ordered GaTe$_{0.25}$Se$_{0.25}$S$_{0.5}$ [Cm] was studied in HSE06+D3(BJ), where its volume per atom equals 23.9 Å³/atom.

CaCuMnGe$_{2}$ [I-4m2] was studied in PET-OMat-S (machine-learned potential), where its volume per atom equals 18.1 Å³/atom.

NaClF$_{2}$ [C2/m] was studied in DFT (r2SCAN), where its volume per atom equals 16.1 Å³/atom.

Within DFT (PBEsol), ordered Ga$_{0.75}$Al$_{0.25}$N [P-43m] (-0.8% uniaxial strain along [001]) is found to have a volume per atom of 11.1 Å³/atom.

Mn3FeB4 [Pm] was studied in DFT (r2SCAN), where its volume per atom equals 8.3 Å³/atom.

LuAlO$_{3}$ (LuAP) [Imma] was studied in PET-OMAD-S (machine-learned potential), where its volume per atom equals 10.0 Å³/atom.

HfVSe$_{3}$Te [P3m1] was studied in rVV10, where its volume per atom equals 24.6 Å³/atom.

ordered HfTa$_{0.5}$Nb$_{0.5}$N$_{2}$ [P3m1] was studied in MACE-MPA-0 (machine-learned potential), where its volume per atom equals 11.2 Å³/atom.

PtB (platinum monoboride) [P6$_{3}$/mmc] was studied in DFT (r2SCAN), where its volume per atom equals 11.0 Å³/atom. Experiment gives PtB (P63/mmc) a volume of 9.91 Å³/atom (diffraction).

Rb$_{5}$NaH$_{6}$ [P-62m] was studied in DFT (PBEsol), where its volume per atom equals 23.4 Å³/atom.

CdTiTeO$_{6}$ [P312] was studied in DFT (LDA), where its volume per atom equals 11.8 Å³/atom.

MgYScPt$_{2}$ [I-4m2] (+1.5% biaxial strain in the (001) plane) was studied in DFT (r2SCAN), where its volume per atom equals 21.1 Å³/atom.

Within hybrid DFT (HSE06), Rb$_{2}$PtSe$_{2}$ [Immm] is found to have a volume per atom of 29.8 Å³/atom.

ordered Sr$_{0.5}$Ca$_{0.5}$Y$_{2}$Ag$_{2}$Au [Imm2] was studied in DFT (r2SCAN), where its volume per atom equals 24.5 Å³/atom.

Within HISS, Co2SbAsS2 [P21] (+3% uniaxial strain along [001]) is found to have a volume per atom of 15.7 Å³/atom.

Li$_{5}$CuO$_{4}$ [C2/m] (-1% biaxial strain in the (100) plane) was studied in DFT (PBEsol), where its volume per atom equals 9.3 Å³/atom.